DFT results

Within HSE12s, InB3Sb2As2 [Amm2] is found to have a mean atomic volume of 19.1 A^3/atom.
Within Vashishta (force field), wurtzite indium phosphide [P63mc] (+1.5% [1-100] uniaxial strain) is found to have a mean atomic volume of 26.0 A^3/atom. As measured, unstrained InP (F-43m) has a volume of 25.41 Å³/atom (diffraction).
Hf1 S4 Sn1 [P-3m1] was studied in r2SCAN+D3(BJ), where its mean atomic volume equals 22.6 A^3/atom.
Within r2SCAN+SOC, strontium oxide (SrO) [P63/mmc] is found to have a mean atomic volume of 20.3 A^3/atom. When SrO (Fm-3m) is measured, the volume is 17.18 Å³/atom (diffraction).
Within DFT (LDA), Li1 Pt1 Sc1 Sn1 [F-43m] ((001) plane strained biaxially by +2%) is found to have a mean atomic volume of 16.6 A^3/atom.
Within DFT (r2SCAN), Ag1 Sb1 Sn1 [F-43m] is found to have a mean atomic volume of 26.3 A^3/atom.
P1 S1 Sc2 [P4/mmm] was studied in PET-OMAD-S (machine-learned potential), where its mean atomic volume equals 17.6 A^3/atom.
Within optB88-vdW, In1 N2 Sc1 [R-3m] is found to have a mean atomic volume of 12.3 A^3/atom.